Zn₇SeSTe₅ (Cm); DFT-LDA; directionally averaged hole effective mass (harmonic mean): 0.196 mₑ
YScTa₂Ga₄As₄ (C222); DFT (PBE); electronic DOS in a window of about ±0.4 eV centered on the Fermi energy: 0.423 states/eV per atom
CoAl (P2₁3); PET-OMat-S (machine-learned potential); cell volume per atom: 12.1 Å³ per atom
NiPtAsI (P3m1), 8 GPa; DFT (PBE); a-axis length: 3.846 Å; cell parameter along the c axis: 5.710 Å; mass per unit volume: 10.34 g/cc; average nearest-neighbour interatomic distance: 2.540 Å; minimum first-shell distance around I: 2.602 Å; longest center-to-vertex distance in the I coordination polyhedron: 2.602 Å
A15 Nb3Si (Pm-3n); PET-OMat-S (machine-learned potential); polycrystalline longitudinal sound velocity: 5.757 km s⁻¹; transverse wave speed c_T in a polycrystalline solid: 2.771 km s⁻¹; Debye temperature from elastic wave velocities: 361.8 K [lab value: Debye temperature = 310 K (A15)]
AgAlSSe (R3m), ε_biax = -3% in the (0001) plane; r2SCAN+D3(BJ) (remark: without LO-TO splitting); highest phonon wavenumber at q = 0 (without LO–TO splitting): 571 cm^-1
BNO₄ (P2₁), 15 GPa; PBEsol+D3(BJ); calculated band gap E_g: 5.62 eV
TaTiCo6Al4 (Pmm2); rev-vdW-DF2; electronic DOS in a window of about ±0.4 eV centered on the Fermi energy: 0.593 states/eV per atom; spin polarization ratio near the Fermi energy: 20.35 %; maximum spin magnetic moment on a single atom: 0.546 Bohr magnetons
CrB-type HfAl (Cmcm); DFT-LDA (remark: doubtful: it includes the strain energy of another functional's geometry); E_form: -0.40 eV/atom [lab value: formation enthalpy = -79.79 kJ/mol (direct synthesis calorimetry)]
tetragonal perovskite SrSnO₃; DFT (PBE) (remark: doubtful); cell parameter along the c axis: 8.340 Å
In₃NPAs (P3m1), +1.5% strain applied along the [0001] axis; DFT (PBE); electronic DOS in a window of about ±0.2 eV centered on the Fermi energy: 0.133 states/eV per atom; E(ε) − E(0): 1.592 meV/atom; uniaxial stress σ (positive in tension): 1.583 GPa
LiGd4Sn15 (R-3m); PBE+U; cell volume per atom: 26.5 Å³ per atom
Au₄Ag₅In₃ (P3m1); PET-OMat-S (machine-learned potential); elastic stiffness c11: 128.1 GPa; elastic stiffness c12: 77.76 GPa; elastic stiffness c13: 61.32 GPa; elastic stiffness c33: 143.5 GPa; elastic stiffness c44: 12.80 GPa
PbCuO2 (P4/nmm), -1.6% biaxial strain in the (001) plane; rev-vdW-DF2; electronic DOS in a window of about ±0.2 eV centered on the Fermi energy: 0.253 states/eV per atom; E(ε) − E(0): 6.473 meV/atom; mean in-plane stress σ_∥ (positive = tensile): -3.958 GPa
TiAu (Pm3̄m), same cell size and shape as TiPt; DFT (PBEsol); calculated band gap E_g: 0.00 eV
ScB₇N₈ (Cm); r2SCAN+D3(BJ); E_form: -1.24 eV/atom
layered perovskite Sr2MoO4 (I4/mmm), -1.2% uniaxial strain along [110]; DFT (PBEsol); a-axis length: 3.864 Å; cell parameter along the c axis: 12.83 Å; mass per unit volume: 5.812 g/cc; average nearest-neighbour interatomic distance: 2.114 Å; minimum first-shell distance around Mo: 1.932 Å; longest center-to-vertex distance in the Mo coordination polyhedron: 2.100 Å [lab value: unstrained Sr2MoO4 (K2NiF4 type, tetragonal, I4/mmm): a = 3.917, c = 12.859 Å (powder X-ray diffraction)]
CdAl2HfO6 (P-3m1); DFT (PBE); a-axis length: 3.405 Å; cell parameter along the c axis: 11.45 Å; mass per unit volume: 6.365 g/cc; average nearest-neighbour interatomic distance: 1.922 Å; minimum first-shell distance around Hf: 2.127 Å; longest center-to-vertex distance in the Hf coordination polyhedron: 2.355 Å
SnSb₂O₆ (R3), +1% strain applied along the [112̄0] axis; PBE+D3(BJ); cell volume per atom: 15.0 Å³ per atom
CdZn₃S₂Te₂ (Cmm2), uniaxial ε_[001] = +1.5%, ε_⊥ = 0; DFT (PBE); effective mass of electrons: 0.09 mₑ
Fe₂Co₃Ni₃ (Pmmm), -2.4% strain applied along the [100] axis; PET-OMat-S (machine-learned potential); cell volume per atom: 10.9 Å³ per atom
TiTaO4 (I-4m2), +2% uniaxial strain along [100], other dimensions held; DFT (PBE); electronic DOS in a window of about ±0.2 eV centered on the Fermi energy: 0.644 states/eV per atom; spin polarization ratio near the Fermi energy: 87.88 %; maximum spin magnetic moment on a single atom: 0.669 Bohr magnetons; E(ε) − E(0): 3.009 meV/atom; uniaxial stress σ (positive in tension): 4.925 GPa
WNb3Se7Te (P3m1); GFN1-xTB (tight binding); cell volume per atom: 17.7 Å³ per atom
Hf₂ZrTiO₈ (C222); r2SCAN meta-GGA; cell volume per atom: 13.4 Å³ per atom